First-principles data

GGA-PBE predicts that Nb₅TaN₆ (Cm) (biaxially strained by +3% in the (001) plane) has a unit cell dimension a of 12.65 angstrom, a b of 3.070 angstrom, a length of lattice vector c of 7.505 angstrom, a theoretical density of 9.044 g/cm³, an average distance from each atom to its closest neighbor of 2.195 angstrom and a distance from tantalum to the closest atom in its first coordination shell of 2.172 angstrom.
GGA-PBE predicts that In₃YN₄ (Cmmm) has a unit cell dimension a of 6.705 angstrom, a b of 9.461 angstrom, a length of lattice vector c of 3.401 angstrom, a theoretical density of 7.533 g/cm³, an average distance from each atom to its closest neighbor of 2.351 angstrom and a distance from nitrogen to the closest atom in its first coordination shell of 2.319 angstrom.
GGA-PBE gives Zn2SSe (P3m1) (-1.5% uniaxial strain along [11-20]) a unit cell dimension a of 3.950 angstrom, a length of lattice vector c of 6.501 angstrom, a theoretical density of 4.619 g/cm³, an average distance from each atom to its closest neighbor of 2.386 angstrom, a distance from zinc to the closest atom in its first coordination shell of 2.358 angstrom and a longest Zn bond length in the first coordination shell of 2.487 angstrom.
GGA-PBEsol gives Ni₂Fe (I4/mmm) a unit cell dimension a of 2.472 angstrom, a length of lattice vector c of 10.44 angstrom, a theoretical density of 9.020 g/cm³ and an average distance from each atom to its closest neighbor of 2.463 angstrom. When Ni2Fe (awaruite, Pm-3m) is measured, the density is 8.1 g/cm³ (natural mineral, specific gravity, minor Co, S and SiO2).
PBE+U predicts that Cr₅Na₄O₁₂ (P3̄) has a unit cell dimension a of 5.300 angstrom and a length of lattice vector c of 9.430 angstrom.
GGA-PBE predicts that alpha-tungstia (P4/nmm) has a unit cell dimension a of 5.343 angstrom, a length of lattice vector c of 4.015 angstrom, a theoretical density of 6.718 g/cm³ and an average distance from each atom to its closest neighbor of 1.830 angstrom. Experimentally, it has a = 5.303, c = 3.935 Å (diffraction). Experimentally, WO3 (P21/c) has a density of 7.16 g/cm³ (specific gravity).
GGA-PBEsol predicts that AlIn₄BN₆ (P3m1) (at 16 GPa) has a unit cell dimension a of 3.235 angstrom, a length of lattice vector c of 15.89 angstrom, a theoretical density of 6.702 g/cm³, an average distance from each atom to its closest neighbor of 1.902 angstrom, a distance from indium to the closest atom in its first coordination shell of 2.055 angstrom and a longest In bond length in the first coordination shell of 2.102 angstrom.
GGA-PBEsol gives ScHfMg₂Ca₂Ge₄ (Amm2) (biaxially strained by +1.6% in the (001) plane) a unit cell dimension a of 4.162 angstrom, a b of 10.41 angstrom, a length of lattice vector c of 9.725 angstrom, a theoretical density of 5.065 g/cm³, an average distance from each atom to its closest neighbor of 2.730 angstrom and a distance from germanium to the closest atom in its first coordination shell of 2.468 angstrom.
PBE+U predicts that Mn₃CaO₇ (R3̄) has a unit cell dimension a of 7.686 angstrom and a length of lattice vector c of 16.58 angstrom.
GGA-PBE gives MoW₂Nb (Pmmm) (biaxially strained by -0.5% in the (001) plane) a unit cell dimension a of 3.186 angstrom, a b of 4.493 angstrom, a length of lattice vector c of 4.573 angstrom, a theoretical density of 14.12 g/cm³, an average distance from each atom to its closest neighbor of 2.754 angstrom and a distance from niobium to the closest atom in its first coordination shell of 2.754 angstrom.
PBE+D3(BJ) gives MoNbS₃Se (P3m1) (at 1.5 GPa) a unit cell dimension a of 3.240 angstrom, a length of lattice vector c of 11.86 angstrom, a theoretical density of 5.603 g/cm³, an average distance from each atom to its closest neighbor of 2.446 angstrom, a distance from molybdenum to the closest atom in its first coordination shell of 2.402 angstrom and a longest Mo bond length in the first coordination shell of 2.526 angstrom.
LDA gives Ge₄SSeTe₂ (C2/m) a unit cell dimension a of 13.17 angstrom, a b of 3.997 angstrom, a length of lattice vector c of 6.925 angstrom, a theoretical density of 6.077 g/cm³, an average distance from each atom to its closest neighbor of 2.762 angstrom and a conventional unit cell angle β of 100.1 degrees.
GGA-PBEsol gives a nanosheet of NaSbSeTe (uniaxially strained by +2.4% along a shortest lattice vector) a unit cell dimension a of 4.329 angstrom, a b of 4.212 angstrom, an average distance from each atom to its closest neighbor of 2.756 angstrom, a distance between the outermost atomic planes of 9.503 angstrom, a distance from sodium to the closest atom in its first coordination shell of 3.019 angstrom and a longest Na bond length in the first coordination shell of 3.261 angstrom.
GGA-PBEsol gives SnMg₂GeO₆ (R3) (+1.6% [11̄00] uniaxial strain) a unit cell dimension a of 5.186 angstrom, a length of lattice vector c of 13.81 angstrom, a theoretical density of 5.263 g/cm³, an average distance from each atom to its closest neighbor of 1.958 angstrom, a distance from germanium to the closest atom in its first coordination shell of 1.875 angstrom and a longest Ge bond length in the first coordination shell of 1.996 angstrom.
GGA-PBEsol predicts that Mn₂NdSi₂ (I4/mmm) (-2% [001] uniaxial strain) has a unit cell dimension a of 3.899 angstrom, a length of lattice vector c of 10.24 angstrom, a theoretical density of 6.617 g/cm³, an average distance from each atom to its closest neighbor of 2.478 angstrom, a distance from manganese to the closest atom in its first coordination shell of 2.339 angstrom and a longest Mn bond length in the first coordination shell of 2.339 angstrom. As measured, unstrained Mn2NdSi2 (I4/mmm) has a = 4.011, c = 10.552 Å (diffraction).
GGA-PBE gives GaInNAs (R3m) (at 4 GPa) a unit cell dimension a of 3.754 angstrom, a length of lattice vector c of 18.50 angstrom, a theoretical density of 6.032 g/cm³, an average distance from each atom to its closest neighbor of 2.132 angstrom, a distance from arsenic to the closest atom in its first coordination shell of 2.380 angstrom and a longest As bond length in the first coordination shell of 2.621 angstrom.
GGA-PBE gives MgZnO2 (P3m1) a unit cell dimension a of 3.297 angstrom, a length of lattice vector c of 15.66 angstrom, a theoretical density of 4.112 g/cm³, an average distance from each atom to its closest neighbor of 1.996 angstrom, a distance from magnesium to the closest atom in its first coordination shell of 1.982 angstrom and a longest Mg bond length in the first coordination shell of 2.003 angstrom.
GGA-PBEsol gives SnSi₅Ge₆ (Cm) a unit cell dimension a of 13.23 angstrom, a b of 3.990 angstrom, a length of lattice vector c of 11.30 angstrom, a theoretical density of 4.279 g/cm³, an average distance from each atom to its closest neighbor of 2.415 angstrom and a conventional unit cell angle β of 115.2 degrees.
PBE+U predicts that Mn₂SO₄ (Pnma) has a unit cell dimension a of 6.747 angstrom, a b of 6.995 angstrom and a length of lattice vector c of 8.586 angstrom.
GGA-PBEsol predicts that NiFeO₂ (C2/m) (+1% [010] uniaxial strain) has a unit cell dimension a of 5.333 angstrom, a b of 2.870 angstrom, a length of lattice vector c of 4.977 angstrom, a theoretical density of 6.681 g/cm³, an average distance from each atom to its closest neighbor of 2.058 angstrom and a distance from oxygen to the closest atom in its first coordination shell of 2.048 angstrom.
GGA-PBE gives Ni₂Pd₂GeSi₃ (Pm) a unit cell dimension a of 5.475 angstrom, a b of 3.447 angstrom, a length of lattice vector c of 5.963 angstrom, a theoretical density of 7.189 g/cm³, an average distance from each atom to its closest neighbor of 2.358 angstrom and a conventional unit cell angle β of 90.43 degrees.
LDA gives Pb₂Si₃C₃Sn₂ (R3m) (at 4 GPa) a unit cell dimension a of 3.185 angstrom, a length of lattice vector c of 57.53 angstrom, a theoretical density of 7.612 g/cm³, an average distance from each atom to its closest neighbor of 2.220 angstrom, a distance from carbon to the closest atom in its first coordination shell of 1.822 angstrom and a longest C bond length in the first coordination shell of 2.047 angstrom.
GGA-PBE predicts that B20 iron monosilicide (at 4 GPa) has a unit cell dimension a of 4.438 angstrom, a theoretical density of 6.378 g/cm³, an average distance from each atom to its closest neighbor of 2.276 angstrom, a distance from silicon to the closest atom in its first coordination shell of 2.276 angstrom, a longest Si bond length in the first coordination shell of 2.751 angstrom and a relative change in volume ΔV/V_0 of -1.742 %. In experiments on FeSi (B20, P213) at ambient pressure, a = 4.483 Å. In experiments on FeSi (P213) at ambient pressure, the density is 6.1 g/cm³ (300 K).
PBE+U gives V₂Hg₂OF₆ (I4₁/amd) a unit cell dimension a of 7.717 angstrom and a length of lattice vector c of 10.94 angstrom.